Computed values

Calculations on byströmite (magnesium antimonate) with r²SCAN yield a calculated largest Eg near the Fermi energy of 2.030 eV and a calculated electronic gap between occupied and empty levels of 2.030 eV. Experimentally, MgSb2O6 (P42/mnm) has an optical gap of 4.05 eV (the middle of three measurements from 3.86 to 4.3 eV, at an unstated temperature).
With HSE06@PBE, we obtain for a neutral O-site vacancy (site 3 of 4) in trigonal Mg2ZnO3 (No. 164) (48-atom cell) a calculated largest Eg near the Fermi energy of 2.008 eV and a calculated electronic gap between occupied and empty levels of 1.341 eV.
Calculations on a neutral Mg-site vacancy in monoclinic MgCd3Se2Te2 (No. 6) (32-atom cell) with r²SCAN yield a calculated largest Eg near the Fermi energy of 0.986 eV and a calculated electronic gap between occupied and empty levels of 0.000 eV.
With HSE, we obtain for Zn substituting for Cd (4-fold site) in CdSc2O4 (R3m) (1 in 4) a calculated largest Eg near the Fermi energy of 4.758 eV and a calculated electronic gap between occupied and empty levels of 4.758 eV.
Calculations on a neutral O-site vacancy in rhombohedral AlInO3 (No. 161) (40-atom cell) with r2SCAN+D3(BJ)-ATM yield a calculated largest Eg near the Fermi energy of 2.105 eV and a calculated electronic gap between occupied and empty levels of 2.105 eV.
Calculations on a substitutional O impurity at the F site in cubic lithium fluoride (No. 225) (1 in 27) with vdW-DF2 yield a calculated largest Eg near the Fermi energy of 6.876 eV and a calculated electronic gap between occupied and empty levels of 0.000 eV. As measured, undoped LiF (Fm-3m) has a band gap of 13.6 eV (direct, at zone centre).
With HSEsol, we obtain for a substitutional H impurity at the O site (next to 3 Mg and 3 Zn) in rhombohedral Mg3ZnO4 (No. 166) (1 in 16) a calculated largest Eg near the Fermi energy of 4.945 eV and a calculated electronic gap between occupied and empty levels of 0.000 eV.
With GGA-PBEsol, we obtain for a neutral O vacancy (next to 3 Cd and 1 Zn) in CdZn2O3 (P63mc) (48-atom cell) a calculated largest Eg near the Fermi energy of 0.297 eV and a calculated electronic gap between occupied and empty levels of 0.297 eV.
Calculations on a neutral O-site vacancy (3-fold site) in orthorhombic Cs2PbO3 (No. 63) (36-atom cell) with PBE+D3(BJ) yield a calculated largest Eg near the Fermi energy of 1.487 eV and a calculated electronic gap between occupied and empty levels of 1.487 eV.
Calculations on a substitutional W impurity at the Ta site (site 1 of 2) in monoclinic LaYTa2O8 (No. 3) (1 in 4) with r²SCAN yield a calculated largest Eg near the Fermi energy of 2.911 eV and a calculated electronic gap between occupied and empty levels of 0.533 eV.
With PBE+D3(BJ), we obtain for a substitutional Ga impurity at the Cd site in trigonal Cd2ZnCl6 (No. 164) (25% Ga) (remark: doubtful: the moment doesn't fit the electron count, so bands are partly filled on this k-mesh) a calculated largest Eg near the Fermi energy of 1.987 eV and a calculated electronic gap between occupied and empty levels of 0.000 eV.
Calculations on Zn4Si3GeN8 (P1) with HSE06@PBE yield a calculated largest Eg near the Fermi energy of 4.590 eV and a calculated electronic gap between occupied and empty levels of 4.590 eV.